Sc2SiTe [No. 166] was studied in r2SCAN+rVV10 (remark: metallic, and in good metals electrons carry most of the heat), where its κe at 300 K (Wiedemann–Franz, r2SCAN) equals 34.00 W m⁻¹ K⁻¹, its Debye sound velocity equals 3.49 km/s, its highest acoustic velocity v_max over all propagation directions equals 6.13 km/s, its minimum sound velocity over all directions equals 2.71 km/s, its characteristic acoustic impedance of the polycrystalline material equals 24.4 MRayl and its minimum lattice thermal conductivity at 300 K (Cahill model) equals 0.74 W m⁻¹ K⁻¹.

Within r2SCAN, Bi2ZrO5 [No. 62] is found to have a cell volume per atom of 13 Å³ per atom.

Within r2SCAN, the (100) surface of Sc2Au2Sn [P4/mbm] is found to have a γ_surf of 1.2 J m-2.

Within r2SCAN, Mn2FeSn [No. 44] is found to have a maximum atomic magnetic moment μ_max of 3.73 Bohr magnetons, a Js of 0.00 T, an abs((N_↑ − N_↓)/(N_↑ + N_↓)) at EF of 0.00 % and an energy of the lowest non-ferromagnetic order relative to the ferromagnetic state of -22 meV per magnetic atom. Experiment gives Mn2FeSn (alloy, P63/mmc) a saturation moment per atom of 1.045 μB (5 K, neutron powder diffraction).

Within r2SCANh, ScAl7Te16O44 [P1] is found to have a total magnetic moment per atom of 0.0 μB per atom.

Within r2SCAN, the (311) surface of MnNi2 [Cmmm] (remark: on (311), O next to Mn, H to Mn and Ni) is found to have a r2SCAN activation energy for H2O dissociation from the gas phase of 0.11 eV, a r2SCAN activation energy for dissociation of adsorbed H2O of 0.66 eV and a r²SCAN transition state energy for dissociative chemisorption of H2O of 0.108 eV.

Y3WO7 [No. 63] was studied in r2SCAN+U, where its theoretical smallest direct gap equals 1.50 eV.

Cu2Cd3Cl8 [No. 12] was studied in r2SCAN+rVV10, where its cell volume per atom equals 23 Å³ per atom.

Within r2SCAN+rVV10, K5P3O10 [No. 15] is found to have a cell volume per atom of 17 Å³ per atom.

CrZr8Ge7O32 [No. 82] was studied in HSE06 (remark: the magnetic order is undecided), where its maximum atomic magnetic moment μ_max equals 1.56 Bohr magnetons and its Js equals 0.05 T.

Ca8La8Fe8RhSn7O48 [No. 1] was studied in r2SCAN+U, where its heat of formation equals -2.7 eV per atom.

As2O3 [P21] was studied in r2SCAN, where its high-frequency relative permittivity equals 3.65.

The (311) surface of Nb5Mo [No. 12] was studied in r2SCAN, where its electron work function equals 4.5 eV.

Within HSE06, CdAl4As4Se [No. 160] is found to have a total magnetic moment per atom of 0.0 μB per atom.

Within r2SCAN, Nb3Au2 [No. 139] is found to have a compression modulus of 187 GPa.

Within PBEsol, Ba3Au2 [No. 148] is found to have a Wulff-shape surface energy Σγ_hkl A_hkl/ΣA_hkl of 0.436 J m-2, a fraction of the Wulff shape covered by the predominant {hkl} family of 37 %, a particle flatness (Wulff model) of 1, an elongation of the equilibrium morphology of 1.09, an equilibrium crystal shape (ECS) sphericity Ψ of 0.95 and an energy of formation for a particle 5 nanometres in size of -0.455 eV per atom.

Ba8Sr8Ca7ZnMo8O48 [F-43m] was studied in r2SCAN, where its theoretical energy band gap equals 2.4 eV.

Within r2SCAN, Na2AgF4 [No. 14] is found to have a heat of formation of -2.3 eV per atom.

Lu3In [P63/mmc] was studied in r2SCAN, where its heat of formation equals -0.3 eV per atom.

A B_i center in Zr3C2N [No. 164] was studied in r2SCAN, where its E_bind (single B interstitial) equals -3.19 eV, its change in cell volume induced by one extra boron atom equals 6.9 Å^3 and its change in total magnetic moment of the cell on adding one B atom equals 0.00 Bohr magnetons.

Within r2SCAN, the (001) surface of orthorhombic distrontium germanide [No. 62] (remark: about 0.3 eV less on a face of like energy) is found to have a χ (semilocal DFT) of 1.76 eV and an ionization energy (IE) calculated with a semilocal XC functional of 2.45 eV.

SrTm2O4 [No. 62] was studied in r2SCAN, where its heat of formation equals -3.7 eV per atom.

Within r2SCAN, SnRe2O8 [No. 164] is found to have a cell volume per atom of 17 Å³ per atom.

Within r2SCAN+rVV10, the (01-1) surface of BiZrO4 [No. 2] is found to have an IP of 6.1 eV.

Within RPBE, Sc3Ni [No. 62] is found to have a ΔE_H (RPBE) of -1.03 eV.

The (100) surface of TbCl2F [C2/c] was studied in band alignment (HSE06, as a correction to r2SCAN+rVV10) (remark: 4f levels left out), where its HSE06 min(CBO, VBO) vs. GaAs equals 1.22 eV, its hole barrier height Φh from GaAs (HSE06, most stable facet) equals 3.61 eV and its ΔEc relative to GaAs (HSE06, most stable surface) equals 1.22 eV.

Within r2SCAN+rVV10, Au2SnF8 [No. 2] is found to have a cell volume per atom of 14 Å³ per atom.

BiNbO4 [I41/a] was studied in r2SCAN+rVV10, where its total magnetic moment per atom equals 0.0 μB per atom.

The (110) surface of Ti3PdZn2 [P4mm] was studied in r2SCAN, where its γ_surf equals 1.7 J m-2.

A Zn_i center in GaTi8N4 [No. 87] was studied in r2SCAN (remark: for that concentration alone, with the framework broken), where its E_bind (single Zn interstitial) equals -2.25 eV.

Within r2SCAN, the (20-1) surface of Ga2AlAsTe3 [No. 8] (remark: may be polar) is found to have a γ_surf of 0.5 J m-2.

Within HSE06+TS (on r2SCAN+rVV10's structures), sudovikovite (platinum diselenide) (scheme: MBD-FI, parts: layers) is found to have an interlayer binding energy at the HSE06+TS level of 22.8 meV/Å^2.